Compound  Symmetry  System  Method  Remark  Result  experiment
PdNiSi₄  R3̄m, no. 166  -  r2SCAN  -  electronic density of states near the Fermi level (within about 0.2 eV) 0.314 states/eV per atom  -
MoTaW2  P4mm  -  optB88-vdW  -  electronic density of states near the Fermi level (within about 0.2 eV) 0.439 states/eV per atom; average Fermi velocity 7.381 10⁵ m/s  -
AgCuAl3  P3m1  -  PBEsol  -  electronic density of states near the Fermi level (within about 0.2 eV) 0.288 states/eV per atom; shear modulus (VRH average) 29.48 GPa; E_Hill 80.63 GPa; stiffness matrix element C11 159.8 GPa; stiffness matrix element C12 88.04 GPa; stiffness matrix element C13 57.35 GPa  -
osmium diselenide (OsSe₂)  P4₂/mnm, no. 136  -  TPSS  -  electronic density of states near the Fermi level (within about 0.2 eV) 0.352 states/eV per atom  -
ruthenium diboride (RuB₂)  Fddd, no. 70  -  optB88-vdW  doubtful  electronic density of states near the Fermi level (within about 0.2 eV) 0.055 states/eV per atom  -
D022 vanadium trialuminide  -  -1.6% [110] uniaxial strain  LDA  doubtful  electronic density of states near the Fermi level (within about 0.2 eV) 0.208 states/eV per atom  -
AlB2-type zirconium diboride  P6/mmm, no. 191  -  SCAN  -  electronic density of states near the Fermi level (within about 0.2 eV) 0.101 states/eV per atom  -
MoVC₂  P3̄m1, no. 164  -  r2SCAN  -  electronic density of states near the Fermi level (within about 0.2 eV) 0.754 states/eV per atom; average Fermi velocity 3.016 10⁵ m/s; free-carrier plasma energy averaged over all directions 4.903 eV; bare in-plane plasma frequency ωp,ab 4.971 eV; intraband plasma frequency ωp (E ∥ c) 4.763 eV; ρ0λ averaged over transport directions 7.468 10⁻¹⁶ Ω m²  -
VMoSi  F4̄3m, no. 216  -  PBEsol  -  electronic density of states near the Fermi level (within about 0.2 eV) 0.785 states/eV per atom; average Fermi velocity 3.273 10⁵ m/s; spin polarisation near the Fermi level 9.23 %; maximum local spin moment 1.044 μ_B  -
delta-TiH2  Fm-3m  -  PBEsol  -  electronic density of states near the Fermi level (within about 0.2 eV) 0.561 states/eV per atom; average Fermi velocity 1.952 10⁵ m/s; free-carrier plasma energy averaged over all directions 2.949 eV; ρ0λ averaged over transport directions 10.65 10⁻¹⁶ Ω m²  -
Nb2CN  P-6m2  on the lattice of Zr2CN  r2SCAN  -  electronic density of states near the Fermi level (within about 0.2 eV) 0.462 states/eV per atom  -
TiNbGe  P3m1  -  PBEsol  -  electronic density of states near the Fermi level (within about 0.2 eV) 0.771 states/eV per atom; average Fermi velocity 2.958 10⁵ m/s; free-carrier plasma energy averaged over all directions 3.699 eV; bare in-plane plasma frequency ωp,ab 4.419 eV; intraband plasma frequency ωp (E ∥ c) 1.411 eV; ρ0λ averaged over transport directions 14.54 10⁻¹⁶ Ω m²  -
WNb  Pm-3m  -  PW91  -  electronic density of states near the Fermi level (within about 0.2 eV) 0.612 states/eV per atom  -
PdAg2Sn  Fm-3m  -  PBEsol  -  electronic density of states near the Fermi level (within about 0.2 eV) 0.348 states/eV per atom; average Fermi velocity 9.356 10⁵ m/s  -
hcp silver  P6₃/mmc, no. 194  -  r2SCAN  -  electronic density of states near the Fermi level (within about 0.2 eV) 0.276 states/eV per atom; average Fermi velocity 13.79 10⁵ m/s; free-carrier plasma energy averaged over all directions 9.231 eV; bare in-plane plasma frequency ωp,ab 9.229 eV; intraband plasma frequency ωp (E ∥ c) 9.233 eV; ρ0λ averaged over transport directions 8.427 10⁻¹⁶ Ω m²  Ag (Fm-3m): plasma energy 9.17 eV (Drude fit to measured dielectric function), plasma energy 9.1 eV (300 K, infrared Drude fit)
AlB2-type NbB2  P6/mmm  -  LAK  -  electronic density of states near the Fermi level (within about 0.2 eV) 0.340 states/eV per atom; average Fermi velocity 8.453 10⁵ m/s  -
rock-salt zirconium nitride  -  +3.6% (001) biaxial strain  PBEsol  -  electronic density of states near the Fermi level (within about 0.2 eV) 0.341 states/eV per atom; average Fermi velocity 9.833 10⁵ m/s; free-carrier plasma energy averaged over all directions 8.517 eV; bare in-plane plasma frequency ωp,ab 8.338 eV; intraband plasma frequency ωp (E ∥ c) 8.863 eV; ρ0λ averaged over transport directions 6.924 10⁻¹⁶ Ω m²  ZrN (Fm-3m): plasma energy 8.08 eV (film, Drude-Lorentz fit to a published dielectric function), plasma energy 7.66 eV (film, 295 K, Drude-Lorentz fit to published optical spectra)
rock-salt titanium nitride  -  -  r2SCAN  -  electronic density of states near the Fermi level (within about 0.2 eV) 0.409 states/eV per atom; average Fermi velocity 7.304 10⁵ m/s  -
Al₂CGe  P6₃/mmc, no. 194  -  r2SCAN  doubtful  electronic density of states near the Fermi level (within about 0.2 eV) 0.102 states/eV per atom  -
CaSn  Cmcm  -  PBEsol  -  electronic density of states near the Fermi level (within about 0.2 eV) 0.537 states/eV per atom; shear modulus (VRH average) 24.14 GPa; E_Hill 60.72 GPa; Voigt-Reuss-Hill Poisson ratio ν_VRH 0.258; aggregate compressional wave velocity VP 4.058 km/s; transverse elastic wave velocity in the polycrystal 2.319 km/s  -
TiWAlC  P6̄m2, no. 187  -  PBEsol  -  electronic density of states near the Fermi level (within about 0.2 eV) 0.529 states/eV per atom; shear modulus (VRH average) 127.2 GPa; E_Hill 311.2 GPa; stiffness matrix element C11 353.6 GPa; stiffness matrix element C12 93.04 GPa; stiffness matrix element C13 118.1 GPa  -
TiP-type ZrAs  P63/mmc  -  WC  -  electronic density of states near the Fermi level (within about 0.2 eV) 0.305 states/eV per atom  -
beta′-CdAg  -  -  r2SCAN  -  electronic density of states near the Fermi level (within about 0.2 eV) 0.244 states/eV per atom; free-carrier plasma energy averaged over all directions 9.322 eV; ρ0λ averaged over transport directions 9.028 10⁻¹⁶ Ω m²  -
Ta2NbCN2  P-6m2  -  WC  -  electronic density of states near the Fermi level (within about 0.2 eV) 0.402 states/eV per atom  -